DFT results

DFT-r2SCAN predicts that rhombohedral Mg2PBr (space group R-3m, no. 166) has a cell volume per atom of 21.6 A^3/atom.

DFT-r2SCAN gives rhombohedral Hf5Al2N3 (space group R-3m, no. 166) a cell volume per atom of 14.8 A^3/atom.

r²SCAN+rVV10 predicts that AlOF (space group Pnma) has a cell volume per atom of 10.2 A^3/atom.

DFT-HSE06 predicts that rhombohedral WTi3Sb2O12 (space group R-3c, no. 167) has a cell volume per atom of 14.8 A^3/atom.

DFT-r2SCAN predicts that monoclinic Au4Pt12Pd4Nb7 (space group C2/m, no. 12) has a cell volume per atom of 15.9 A^3/atom.

DFT-r2SCAN gives LiNbO2 (space group P-6m2) a cell volume per atom of 9.6 A^3/atom. Experimentally, LiNbO2 (P63/mmc) has a volume of 9.66 Å³/atom (diffraction).

r²SCAN+U gives GdAlTiO5 (space group Pbam) a cell volume per atom of 11.2 A^3/atom.

DFT-r2SCAN predicts that trigonal Y15Ge32 (space group P321, no. 150) has a cell volume per atom of 22.0 A^3/atom.

r²SCAN+rVV10 predicts that cubic CaLiSb (space group F-43m, no. 216) has a cell volume per atom of 24.4 A^3/atom.

r²SCAN+rVV10 predicts that TlAgCd2S4 (space group P2221) has a cell volume per atom of 25.1 A^3/atom.

DFT-r2SCAN gives monoclinic Ti3K2O7 (space group P2_1/m, no. 11) a cell volume per atom of 13.3 A^3/atom.

DFT-r2SCAN gives Bi3NbV2O12 (space group P-4) a cell volume per atom of 13.3 A^3/atom.

DFT-r2SCAN predicts that monoclinic Ga4In6TlRbO16 (space group P2/m, no. 10) has a cell volume per atom of 12.6 A^3/atom.

DFT-HSE06 predicts that cubic VAlAc2O6 (space group Fm-3m, no. 225) has a cell volume per atom of 11.9 A^3/atom.

r²SCAN+rVV10 predicts that monoclinic scandium(III) telluride (space group P2/m, no. 10) has a cell volume per atom of 29.9 A^3/atom. When Sc2Te3 (Fddd) is measured, the volume is 29.41 Å³/atom (298 K, diffraction).

DFT-r2SCAN predicts that Sc2Hf2Hg2InB8 (space group P3m1) has a cell volume per atom of 12.9 A^3/atom.

rev-vdW-DF2 gives BO (space group R-3m) a cell volume per atom of 12.8 A^3/atom.

r²SCAN+U+rVV10 predicts that monoclinic Cu2Si3O7 (space group P2_1/m, no. 11) has a cell volume per atom of 14.3 A^3/atom.

DFT-r2SCAN predicts that Ba3Ta2O8 (space group R-3m) has a cell volume per atom of 17.5 A^3/atom.

DFT-r2SCAN predicts that CoNi3 (space group P63/mmc) has a cell volume per atom of 10.6 A^3/atom.

DFT-r2SCAN gives Ba4Zn2O (space group P4/mmm) a cell volume per atom of 31.8 A^3/atom.

r²SCAN+rVV10 predicts that monoclinic Hg2H3F3O2 (space group P2_1, no. 4) has a cell volume per atom of 11.9 A^3/atom.

r²SCAN+rVV10 gives trigonal BiLa3O4S2 (space group P3m1, no. 156) a cell volume per atom of 19.4 A^3/atom.

HSE06+D3 gives orthorhombic Al2BeCsSbTe3 (space group C222_1, no. 20) a cell volume per atom of 29.5 A^3/atom.